With hybrid DFT (HSE06), we obtain for the (110) facet of tetragonal Ta2MoPd (P4/mmm) (film thickness 9.1 Å) a calculated energy gap of 0.0 eV.
With SCAN+rVV10, we obtain for MnCrIr6 (P-6m2) a calculated energy gap of 0.0 eV.
With DFT (r2SCAN), we obtain for monoclinic Mn3PtNi4 (C2/m) a calculated energy gap of 0.0 eV.
With hybrid DFT (HSE06), we obtain for orthorhombic Ta5Ru6Pt (Immm) a calculated energy gap of 0.0 eV.
Calculations on orthorhombic Ga4AlP3As2 (F222) with optB88-vdW yield a calculated energy gap of 1.5 eV.
Calculations on a (110) film of MgScRhPd (about 11 Å thick) with v2-sregTM yield a calculated energy gap of 0.0 eV.
With hybrid DFT (HSE06), we obtain for the (100) facet of monoclinic FeAsSe (P21/c) (film thickness 10.7 Å) a calculated energy gap of 1.0 eV. When bulk FeAsSe (P21/c) is measured, the band gap is 0.6 eV (Arrhenius slope of resistivity).
With BEEF-vdW, we obtain for the (010) facet of orthorhombic Sc6IrCo5 (Cmmm) (film thickness 13.1 Å) a calculated energy gap of 0.0 eV.
Calculations on the (001) facet of tetragonal PdCu2 (I4/mmm) (film thickness 17.8 Å) with hybrid DFT (HSE06) yield a calculated energy gap of 0.0 eV.
With r2SCAN+rVV10, we obtain for the (001) facet of monoclinic WPt2Ni2 (C2/m) (film thickness 8.6 Å) a calculated energy gap of 0.0 eV.
With HISS, we obtain for the (100) facet of tetragonal LaPdAgSn2 (P4/nmm) (film thickness 6.8 Å) a calculated energy gap of 0.0 eV.
Calculations on cubic Li2MgIn (Fm-3m) with hybrid DFT (HSE06) yield a calculated energy gap of 0.0 eV.
With HSE03, we obtain for monoclinic V8Mo4Cr (C2/m) a calculated energy gap of 0.0 eV.
Calculations on orthorhombic Co6Mg3AlSi2 (Immm) with hybrid DFT (HSE06) yield a calculated energy gap of 0.0 eV.
With DFT-PBEsol, we obtain for orthorhombic RhCoCuAl3 (Amm2) a calculated energy gap of 0.0 eV.
With hybrid DFT (HSE06), we obtain for Mo2C (Pnnm) a calculated energy gap of 0.0 eV. When Mo2C (phase not stated) is measured, the band gap is 0 eV (a metal, no gap).